Q: What does r²SCANh give for 1T-HfTe<sub>2</sub> (P-3m1)?
A: The formation energy is -1.05 eV/atom.

Q: What does optB86b-vdW give for CdIn<sub>2</sub>S<sub>4</sub> (Fd-3m)?
A: The formation energy is -0.65 eV/atom.

Task: estimate the revTPSS result for otavite (CdCO3) (R-3c).
Answer: formation energy -1.32 eV/atom
Experiment gives it a formation enthalpy of -754 kJ/mol (trigonal).

Task: estimate the revPBE result for I<sub>6</sub>Pb<sub>5</sub>S<sub>2</sub> (C2/m) (remark: it relaxed far from the starting structure).
Answer: formation energy -0.60 eV/atom

Task: estimate the LAK result for h-InO<sub>3</sub>Tb.
Answer: formation energy -2.92 eV/atom

Q: What does revPBE+D3 give for C15 ScIr2 (Fd-3m)?
A: The formation energy is -0.71 eV/atom.
Measurements on it find a formation enthalpy of -199 kJ/mol (by direct synthesis calorimetry).

Q: What does AM05 give for zincblende InP?
A: The formation energy is -0.22 eV/atom.
Experiment gives InP (F-43m) a formation enthalpy of -22 kcal/mol, or -0.477 eV/atom (sphalerite, 298 K).

Q: What does revTPSS give for InPS4 (I-4)?
A: The formation energy is -0.38 eV/atom.

Task: estimate the DFT (LDA) result for beta1-Ni<sub>3</sub>Si.
Answer: formation energy -0.55 eV/atom
As measured, Ni3Si (Pm-3m) has a formation enthalpy of -149 kJ/mol, or -0.386 eV/atom (298 K).

Task: estimate the HSE06+D3 result for NaCl-type SYb.
Answer: formation energy -2.46 eV/atom
As measured, it has a formation enthalpy of -97.9 kcal/mol (298 K).

Q: What does hybrid DFT (HSE06) give for Au<sub>2</sub>Nb (P6/mmm)?
A: The formation energy is -0.14 eV/atom.

Q: What does MS2 give for O<sub>6</sub>Os<sub>2</sub>Rb beta-pyrochlore?
A: The formation energy is -1.17 eV/atom.

Task: estimate the revPBE result for Sr2CuO2Cl2 (I4/mmm) (remark: it relaxed far from the starting structure).
Answer: formation energy -1.96 eV/atom

Q: What does DFT (LDA) give for orthorhombic CaZrO3 (Pnma)?
A: The formation energy is -3.67 eV/atom.
Measurements on it find a formation enthalpy of -1765.2 kJ/mol (298 K).

Task: estimate the rVV10 result for BiCuOSe (P4/nmm).
Answer: formation energy -0.70 eV/atom

Task: estimate the MS2 result for defect stannite HgIn<sub>2</sub>Te<sub>4</sub>.
Answer: formation energy -0.26 eV/atom